RS-DDH predicts that aluminum phosphide in P4_2/mnm, No. 136 has a theoretical band gap of 2.6 eV. Measurements on AlP (F-43m) find a band gap of 2.45 eV (300 K, indirect absorption edge). rev-vdW-DF2+U+SOC gives LuHBr2 in P6_3/mmc, No. 194 a theoretical band gap of 3.4 eV. HISS gives LuSbSe in I4/mmm, No. 139 a theoretical band gap of 0.0 eV. SCAN predicts that AgNiSn in P4/nmm has a theoretical band gap of 0.0 eV. HSE06 predicts that NaLi3Cu4S4 in C2/m, No. 12 has a theoretical band gap of 1.7 eV. PBEsol gives Ag2P2O7 in C2/m, No. 12 (applied [001]–[010] shear of +3.38%) a theoretical band gap of 0.0 eV. r²SCAN gives BaPt4Cd in F-43m, No. 216 (biaxially strained by -2% in the (001) plane) a theoretical band gap of 0.0 eV. HSE06 predicts that MgCd2Sc6In3 in C2/m, No. 12 has a theoretical band gap of 0.0 eV. DD-RSH-CAM gives Na3Sr3P2Sb in P-62m, No. 189 a theoretical band gap of 1.6 eV. HSE06 predicts that Mg3STe2 in P-3m1, No. 164 has a theoretical band gap of 1.1 eV. PBEsol predicts that Ti3MoAl2C2 in P3m1 has a theoretical band gap of 0.0 eV. HSE12s gives AgPd in P4/nmm (2 + 2 superlattice) a theoretical band gap of 0.0 eV. PBEsol0 gives cubic Li3Bi in Fm-3m a theoretical band gap of 1.5 eV. In the lab, it shows a band gap of 0.7 eV (thermal gap). HSE06 predicts that cuprous aluminum tetrachloride in I-4, No. 82 has a theoretical band gap of 4.6 eV. In the lab, CuAlCl4 (P-42c) shows an optical gap of 4.3 eV (powder, diffuse reflectance edge). rev-vdW-DF2 gives VWGe in P-62m, No. 189 a theoretical band gap of 0.0 eV. LDA gives GeSiO4 in Cmmm, No. 65 a theoretical band gap of 3.2 eV.